First-principles data

crystal; symmetry; system; method; remark; result; experiment
Nb5Ta; P-62m; on the lattice of Hf5Ta; r²SCAN; -; DOS near EF (about ±0.2 eV) 1.707 states/eV per atom; -
Mg3NbAu4; P4/mmm; +1% biaxial strain in the (001) plane; r²SCAN; -; "elastic strain energy 1.117 meV/atom; half-trace of the in-plane stress tensor (compression negative) 0.909 GPa"; -
As1 Au2 La1 Sb1; No. 129; -; GGA-PBEsol; -; DOS near EF (about ±0.2 eV) 0.322 states/eV per atom; -
Ge2 S3 Se3 Zr1; No. 8; -; r2SCAN+D3(BJ); -; V/N 22.6 Å³/atom; -
NiPd intermetallic; No. 51; under 9 GPa; EAM (force field); -; V/N 12.5 Å³/atom; -
V11Co; Immm; +1.2% uniaxial strain along [001]; r²SCAN; -; V/N 12.9 Å³/atom; -
Ca6Mg2CN; P4/mmm; at 0.5 GPa; r²SCAN; -; "cell length a 5.071 Å; c-axis lattice parameter 10.10 Å; volumetric mass density 2.015 g/cm³; mean nearest-neighbour distance 2.719 Å; minimum first-shell coordination distance d_min of Mg 3.568 Å; longest Mg–neighbour distance in the first coordination sphere 3.588 Å"; -
Fe8Co intermetallic; No. 139; -; r²SCAN; -; enthalpy of formation -0.06 eV per atom; -
Ca2LaBiO6; R-3; -; r²SCAN; doubtful; orientationally averaged effective hole mass (harmonic average) 2.786 m_e; -
tungsten vanadium tin selenide (W2VSnSe8); No. 156; -; rMS-RPBEl; -; magnetic moment 0.10 μB/atom; -
lead tin cadmium telluride (Pb3SnCd2Te6); No. 164; -; vdW-DF2; -; DOS near EF (about ±0.4 eV) 0.147 states/eV per atom; -
aluminum silicide (Al6Si5); No. 167; under 15 GPa; SCAN; -; calculated minimum direct band gap 1.166 eV; -
CaYCu2Sn2 intermetallic; No. 164; -; r²SCAN; -; DOS near EF (about ±0.2 eV) 0.453 states/eV per atom; -
MnSO4; Cmcm; -3.6% biaxial strain in the (001) plane; r²SCAN; -; "cell length a 5.095 Å; b lattice parameter 7.769 Å; c-axis lattice parameter 7.059 Å; volumetric mass density 3.589 g/cm³; mean nearest-neighbour distance 1.576 Å; minimum first-shell coordination distance d_min of O 1.460 Å"; "MnSO4 (Cmcm): a = 5.267, b = 8.046, c = 6.848 Å (diffraction, on the paper's own axes); unstrained MnSO4 (α, Cmcm): density = 3.46 g/cm³ (X-ray density, from lattice constants)"
Nb2Se5; Pmmn; on the lattice of V2Se5; r2SCAN+rVV10; -; calculated VBM–CBM gap 0.00 eV; -
Al1 Fe2 Ga1 Rh2 Ti2; No. 115; -; PET-OMat-S+D3(BJ) (machine-learned potential); -; bulk modulus K 206 GPa; -
Mo2 S3 Se3 W1; No. 8; -; mTASK; -; calculated VBM–CBM gap 1.26 eV; -
manganese germanide (Mn3Ge); No. 223; using the Mo3Ge cell parameters; PBEsol+DMFT; -; "largest long-lived d-shell local moment in the paramagnetic state 3.243 μB; highest instantaneous on-site magnetic moment of the d electrons 3.475 μB"; -
yttrium copper selenide (Y3CuSe6); No. 2; -; r²SCAN; -; "DOS near EF (about ±0.2 eV) 0.166 states/eV per atom; arithmetic mean of the Voigt and Reuss shear moduli 22.46 GPa; Young's modulus (Voigt–Reuss–Hill average) 59.24 GPa; VRH Poisson's ratio 0.319; longitudinal acoustic velocity (polycrystalline average) 4.002 km s⁻¹; isotropic aggregate VS 2.063 km s⁻¹"; -
InPt5Pd2 intermetallic; No. 139; -; r²SCAN; -; DOS near EF (about ±0.2 eV) 1.058 states/eV per atom; -
Ge2Bi2S5; -; sheet; r²SCAN; doubtful; orientationally averaged effective hole mass (harmonic average) 2.993 m_e; -
Cs1 I1 O3; No. 160; -; GGA-PBEsol; doubtful: two programs disagree under PBEsol; calculated minimum direct band gap 2.363 eV; band gap = 4.2 eV (powder)
niobium oxide (NbO); No. 221; -; r²SCAN; -; "cell length a 4.217 Å; volumetric mass density 7.233 g/cm³; mean nearest-neighbour distance 2.109 Å; minimum first-shell coordination distance d_min of Nb 2.109 Å; longest Nb–neighbour distance in the first coordination sphere 2.109 Å"; a = 4.211 Å (X-ray diffraction), density = 7.3 g/cm³ (cubic, theoretical density)
CdAl4SbAs3Se; Pm; +1.5% biaxial strain in the (100) plane; PET-OMat-S (machine-learned potential); -; V/N 26.4 Å³/atom; -